Computed values

compound, space group, case, experimental value, method, remark, volume per atom [Å^3/atom]
orthorhombic Pt5PdGe2Si, "Amm2, No. 38", under uniaxial strain of -1.5% in the [010] direction, -, DFT (r2SCAN), -, 15
tetragonal SnFCl, "P4/nmm, No. 129", -, SnFCl (Pnma): volume = 22.59 Å³/atom (diffraction), DFT (PBE), -, 20
Mn2ZnTe3, P-3m1, -1% uniaxial strain along [0001], -, MACE-MPA-0 (machine-learned potential), -, 24
tetragonal In2NP, "P-4m2, No. 115", -, -, PBE+D3(BJ), -, 20
T′-La438, -, -, volume = 13.72 Å³/atom (diffraction), CHGNet 0.3.0 (machine-learned potential), -, 14
rhombohedral Mg3Al2S6, "R3, No. 146", -, -, DFT (PBEsol), -, 23
orthorhombic Ta2O5 (tantalum pentoxide), "Pmmn, No. 59", under uniaxial strain of -0.5% in the [001] direction, unstrained Ta2O5 (Pmmm): volume = 12.73 Å³/atom (diffraction), SevenNet-0 (machine-learned potential), doubtful, 14
Ga2Te5, I4/m, -, -, DFT (PBEsol), -, 30
triclinic Cr3Te2O10, "P-1, No. 2", -, -, PBE+U, -, 12
trigonal InGaSb2, "P3m1, No. 156", -, -, MACE-MPA-0 (machine-learned potential), -, 33
hexagonal CoSe (cobalt(II) selenide), "P6_3/mmc, No. 194", under uniaxial strain of +1% in the [0001] direction, unstrained CoSe (P63/mmc): volume = 15.12 Å³/atom (diffraction), DFT (PBEsol), -, 14
rhombohedral ZnMn3O7, "R-3, No. 148", -, -, PBE+U, -, 11
Mn2PtPd5, P4/mmm, -, -, DFT (PBEsol), -, 14
orthorhombic FeCoNi, "Imm2, No. 44", -, -, DFT (PBEsol), -, 11
tetragonal Cs2FCl, "P4/mbm, No. 127", -, -, vdW-DF-C09, -, 29
orthorhombic Bi2MoO6, "Cmce, No. 64", -, Bi2MoO6 (Pca21): volume = 13.64 Å³/atom (diffraction), MACE-MPA-0 (machine-learned potential), -, 14